First-principles data

CsKCd2P2 (11-20) in #164, slab thickness = 8.8 Å
functional: PBEsol+D3(BJ)
calculated smallest direct gap: 0.968 eV

Ge5Si in C2/m, (110) surface, 7.6 Å film, hydrogen-capped
functional: r²SCAN
calculated smallest direct gap: 2.133 eV

SnGeSe4 in #11, two-dimensional crystal, layer number N = 1
functional: HSE06+D3
calculated smallest direct gap: 1.091 eV

SrSeO3 in P21/m, (001) surface, 6.2 Å film
functional: HSE
calculated smallest direct gap: 5.667 eV

CsBH4 (1 1 0) in #216, slab thickness = 12.8 Å
functional: rev-vdW-DF2
calculated smallest direct gap: 4.776 eV

InTaO4 in #65
functional: r²SCAN
calculated smallest direct gap: 3.049 eV

La3CuO6, (110) film, about 10 Å thick (on the ordered crystal's own axes), with Se for the outermost O
functional: HSE
calculated smallest direct gap: 1.258 eV

KCl2 (0 1 0) in #12, slab thickness = 4.3 Å
functional: HSE12
calculated smallest direct gap: 4.714 eV

Sc2S3 in #164, two-dimensional crystal, thickness of 2 layers
functional: GW (G0W0 from r2SCAN)
calculated smallest direct gap: 4.158 eV
measured: bulk Sc2S3 (Fddd): band gap = 2.8 eV

RbLiSnF6 in #149
functional: SOGGA
calculated smallest direct gap: 5.695 eV

FrPbBi (0 1 0) in #44, slab thickness = 10.8 Å
functional: r²SCAN
calculated smallest direct gap: 0.592 eV

BaNCOI (0 0 1) in #62, slab thickness = 11.8 Å
functional: HSE
calculated smallest direct gap: 5.004 eV

Cu2ZnBr4 (1 0 1) in #121, slab thickness = 10.0 Å
functional: HSEsol
calculated smallest direct gap: 3.184 eV

GaAlNAs (1 0 0) in #31, slab thickness = 8.7 Å
functional: HSE
calculated smallest direct gap: 2.138 eV

PbSnTe2 in #38, two-dimensional crystal, thickness of 2 layers
functional: r2SCAN+rVV10
calculated smallest direct gap: 0.800 eV

In3GaAlSb5 in #44
functional: HSE
calculated smallest direct gap: 0.613 eV

ZrSHBr in R3m, sheet, 1 layer
functional: HSEsol
calculated smallest direct gap: 2.928 eV

Ba2MgO3 (0 0 1) in #15, slab thickness = 18.7 Å
functional: GGA-PBEsol
calculated smallest direct gap: 2.830 eV

Zr2Se3Te in #9, two-dimensional crystal, thickness of 2 layers
functional: HISS+SOC
calculated smallest direct gap: 0.712 eV

CoAsTe in P213
functional: GGA-PBEsol
calculated smallest direct gap: 0.436 eV

InGaAl3P5 (11-20) in #160, slab thickness = 3.9 Å
functional: r²SCAN
calculated smallest direct gap: 2.544 eV

CsInBr3 (10-10) in #148, slab thickness = 9.4 Å
functional: HSE
calculated smallest direct gap: 1.976 eV

BaZnOS (1 0 0) in #29, slab thickness = 9.4 Å
functional: HSE
calculated smallest direct gap: 3.238 eV

GaTe in R-3m
functional: LDA
remark: doubtful: the gap is so narrow that the bands may be crossed or inverted
calculated smallest direct gap: 0.335 eV
measured: GaTe (P63/mmc): smallest direct gap = 1.45 eV (film, optical transmission)